Simulation summary

MS2 run on Ba6Al4(B6O13)(B6O14)(BO3)2 [P-1] finished: energy of formation = -2.8 eV/atom
HSE06 hybrid DFT run on zinc blende cadmium(II) sulfide finished: lattice constant a = 5.887 Å; vs experiment: a = 5.83 Å (zincblende, 300 K)
vdW-DF2 run on calcite-type cobalt(II) carbonate finished: spin moment of Co = 2.51 μB
DD-RSH-CAM with spin-orbit coupling run on Sn3HgCs2S8 [P212121], using the r2SCAN-rVV10 relaxed structure finished: calculated least direct gap = 3.36 eV; vs experiment: band gap 2.72 eV (orthorhombic)
BLYP run on NH6AsO4 [I-42d] (remark: of the electrons alone, at long wavelengths) finished: refractive index = 1.57, birefringence = 0.0870; vs experiment: refractive index 1.522 (at 589.3 nm, along c)
LAK run on CsTa3O12Se2 [P-3m1] finished: energy of formation = -2.4 eV/atom
revPBE run on PbCsI2Br [Pnma] finished: calculated least direct gap = 2.01 eV
rev-vdW-DF2 run on tetragonal dimanganese boride finished: volume = 9 Å³/atom; vs experiment: volume 9.29 Å³/atom (diffraction)